Calculated properties

Crystal; Symmetry; System; expt.; Theory; Remark; Result
InS; P6₃/mmc; two-dimensional crystal, 3 layers; -; PBE+D3(BJ); -; "average nearest-neighbor distance 2.536 Å; vertical distance between the top and bottom atoms 21.37 Å; average spacing between adjacent layers 8.091 Å"
WS₂; P6₃/mmc; two-dimensional crystal, 3 layers; WS2 (R3m): ionisation energy = 5.74 eV (film, 1 layer); DFT (r2SCAN); -; ionization potential (IP) 5.29 eV
VTaNbC₃; P3m1; neutral carbon interstitial (Cᵢ), 24-atom cell; -; MS2; -; average DOS within approximately ±0.4 eV of the Fermi level 0.339 states/eV per atom
GaScO3; R32; neutral Sc vacancy, 40-atom cell; -; DFT (PBEsol); -; "net spin magnetisation per cell 2.999 μ_B; maximum spin magnetic moment on a single atom 0.429 μ_B"
Ga₄TeSeS₂; P3m1; neutral interstitial hydrogen (Hᵢ), 32-atom cell; -; PBE+D3(BJ); -; largest displacement magnitude among host-lattice atoms 0.747 Å
NiAs-type ZrTe; -; (101̄0)-oriented surface, 6.4 Å film; -; PET-OMAD-S (machine-learned potential); -; surface formation energy 0.63 J/m²
Sn2SbCl; R-3m; (11-20) surface, 4.5 Å film; -; DFT (PBE); -; electron affinity 3.91 eV
PdSeS; P2₁/c; (010)-oriented surface, 11.5 Å film; bulk PdSeS (alloy, Pbca): band gap = 0.65 eV; hybrid DFT (HSE06); -; calculated lowest direct bandgap 0.837 eV
WMoSe₄; Cm; two-dimensional crystal, 1 layer; -; vdW-DF-C09; -; electron affinity 3.82 eV
Heusler LiAg2Sn; Fm-3m; (110) surface, 4.6 Å film; -; DFT (PBEsol); -; electron work function 3.98 eV
LiPd; P-6m2; (11-20) surface, 8.2 Å film; -; DFT (PBEsol); -; electron work function 3.66 eV
PtPdMg2; C2/m; (010) surface, 6.0 Å film; -; DFT (r2SCAN); -; average DOS within approximately ±0.2 eV of the Fermi level 0.380 states/eV per atom
Hf₂SSe₂Te; P3m1; neutral sulfur antisite on the selenium site (SSe) (site 1 of 2), 24-atom cell, from the pure elements; -; PET-MAD-S 1.6 (machine-learned potential); doubtful: it includes the strain energy of another functional's geometry; defect formation energy -0.42 eV
Si₂CGe; Pmn2₁; (100)-oriented surface, 11.7 Å film; -; DFT (PBE); -; average DOS within approximately ±0.2 eV of the Fermi level 0.101 states/eV per atom
La2ScAlO6; R-3; -; -; BLYP; doubtful: it includes the strain energy of another functional's geometry; excess enthalpy over a mechanical mixture of R3̄c LaAlO₃ and R3̄c LaScO₃ 4.681 meV per atom
ScN; -; thin film exposing the (001) face, about 9 Å thick; -; TPSS; -; ionization potential (IP) 3.45 eV
SiGe; P2₁/m; neutral silicon antisite on the germanium site (SiGe) (next to 1 Ge and 3 Si), under +2% of biaxial strain in the (001) plane ({110} on the underlying cubic axes), 64-atom cell; -; DFT (PBEsol); -; "average outward displacement of the defect's nearest neighbors -0.039 Å; largest displacement magnitude among host-lattice atoms 0.040 Å"
HfTa₂C₃; I4/mmm; -; -; DFT (PBEsol); without LO-TO splitting; highest phonon wavenumber at q = 0 (without LO–TO splitting) 658 cm-1
MgZnSe2; P63mc; -; -; PET-OMAD-S (machine-learned potential); -; formation energy per atom -0.92 eV/atom
WMoSi₄; Cmmm; (010)-oriented surface, 7.9 Å film; -; DFT (PBEsol); doubtful: it includes the strain energy of another functional's geometry; surface formation energy 2.65 J/m²
chalcopyrite AgAlTe₂; -; -; -; DFT (r2SCAN); -; formation energy per atom -0.44 eV/atom
face-centered cubic Au; -; -; -; r²SCAN+rVV10; doubtful; average DOS within approximately ±0.4 eV of the Fermi level 0.335 states/eV per atom
YAlIn2N4; R-3m; -; -; PW91; doubtful: the cell and its end members may not have kept one structure; excess enthalpy over a mechanical mixture of R3̄m YIn₃N₄ and R3̄m YAl₃N₄ 78.47 meV per atom
zinc-blende GaP; -; substitutional germanium on the phosphorus site (GeP), 1 in 16; undoped GaP (F-43m): band gap = 2.26 eV (approximate); PBEsol+D3(BJ); -; "calculated largest spacing between adjacent energy levels near the Fermi level 1.251 eV; calculated energy gap between occupied and unoccupied states 0.000 eV"
LaYO₃; P3m1; neutral oxygen interstitial (Oᵢ), 30-atom cell, from the pure elements; -; MACE-MPA-0 (machine-learned potential); -; defect formation energy -0.02 eV
PbF₄; I4/mmm; two-dimensional crystal, 3 layers; -; r²SCAN+D3(BJ); -; calculated bandgap 2.77 eV
Pt₁₀AuAlP₂; Pmmm; -; -; PET-MAD-S 1.6 (machine-learned potential); -; volume per atom 15.3 Å³/atom
GaAlAs₂; Cm; (010)-oriented surface, 8.0 Å film; -; DFT-LDA; -; ionization potential (IP) 5.42 eV
Sc₂AlN₃; -; thin film exposing the (001) face, about 13 Å thick, with In for the outermost Sc; -; DFT (PBE); -; electron affinity 2.93 eV
BaTi₂As₂O; P4/mmm; neutral oxygen vacancy (VO), 24-atom cell, from the pure elements; -; DFT (PBE); doubtful: it includes the strain energy of another functional's geometry; defect formation energy 5.43 eV
Nb₂AsP; Imm2; (100)-oriented surface, 10.2 Å film; -; WC; -; average DOS within approximately ±0.2 eV of the Fermi level 0.606 states/eV per atom
B2 IrAl; Pm3̄m; -; -; DFT (PBEsol); doubtful; average DOS within approximately ±0.2 eV of the Fermi level 0.268 states/eV per atom